Simulation summary

According to DFT (PBE), Pt2HgIn (I4/mmm) has a ρ of 16.24 g/cc, an energy relative to competing phases of 169 meV atom⁻¹, a crystal binding energy relative to isolated atoms of 3.57 eV atom⁻¹ and a DOS(E$_{F}$) of 0.28 per eV per atom.
According to DFT (r2SCAN), YGeBr (P4/nmm) has a ρ of 5.44 g/cc, an energy relative to competing phases of 100 meV atom⁻¹, a crystal binding energy relative to isolated atoms of 4.43 eV atom⁻¹ and a DOS(E$_{F}$) of 0.23 per eV per atom.
At the DFT (r2SCAN) level, LaInO$_{3}$ (Imma) shows a bulk modulus B of 152 GPa.
At the DFT (PBE) level, B2 PtAl (Pm-3m) shows a cell volume per atom of 14.8 Å3/atom.
At the VASP (PBEsol with hybrid band edges) level, CuI with 10^15.1 sodium dopant atoms per cubic centimetre, synthesized at 200 °C with the anion share set to 1 shows a log10 of the free hole concentration p in cm⁻³ of 19.03, a common logarithm of the compensating charge per cubic centimetre of 16.09, a log10 of the solubility limit in cm⁻³ of 15.68 and a solute supersaturation Δμ of -0.0549 eV.
According to our DFT code (r²SCAN), Ge:Ga (N_Ga = 10^19.9 cm⁻³, T$_{growth}$ = 900 °C) has a log10 of the free hole concentration p in cm⁻³ of 19.90 and a solute supersaturation Δμ of -0.758 eV.
At the DFT (r2SCAN) level, PbZn$_{26}$OS$_{26}$ (P1) shows a cell volume per atom of 19.6 Å3/atom.
At the r²SCAN+rVV10 level, KZrTe$_{2}$ (R$\bar{3}$m) shows a site magnetic moment (max.) of 0.28 μ_B, a μ$_{0M}$ of 0.04 T, a magnitude of the spin polarization at the Fermi level of 29 % and an energy of the lowest non-ferromagnetic order relative to the ferromagnetic state of 1 meV per magnetic atom.
At the r²SCAN+rVV10 level, Sr2PBr (R-3m) shows a ΔE$_{f}$ of -1.83 eV atom⁻¹.
At the DFT (r2SCAN) level, CaP$_{3}$O$_{8}$F (P2$_{1}$) shows a ΔE$_{f}$ of -2.61 eV atom⁻¹.
At the r²SCAN+rVV10 level, LuAgTe$_{2}$ (R3m) shows a cell volume per atom of 30.7 Å3/atom.
At the DFT (r2SCAN) level, TaVO$_{5}$ (P4/nmm) shows a cell volume per atom of 13.2 Å3/atom. In the lab, TaVO5 (Pnma) shows a volume of 16.19 Å³/atom (diffraction).